Crystal & Space group & Theory & V/N [Å3/atom] & expt. \\
\hline
Cs2CeCl6 & Fm-3m & r2SCAN+U & 34.1 & Cs2CeCl6 (P-3m1): volume = 32.48 Å³/atom (diffraction) \\
Cs$_{2}$AgF$_{4}$ & Cmce, #64 & DFT (PBE) & 22.7 & Cs2AgF4 (I4/mmm): volume = 21.27 Å³/atom (diffraction) \\
Rb3Cu4O8 & P-1 & r2SCAN meta-GGA & 16.7 & - \\
CaPtF$_{6}$ & R$\bar{3}$, #148 & r2SCAN+U & 14.6 & volume = 14.64 Å³/atom (diffraction) \\
LiMn$_{2}$F$_{6}$ & P4$_{2}$/mnm, #136 & r2SCAN meta-GGA & 11.4 & - \\
KIn(SO$_{4}$)$_{2}$ & R$\bar{3}$, #148 & r2SCAN meta-GGA & 13.7 & - \\
Be₂AlCl₃F₄ & Fmmm, no. 69 & r2SCAN meta-GGA & 16.5 & - \\
Sc3BiN & Pm-3m & DFT (PBE) & 18.3 & - \\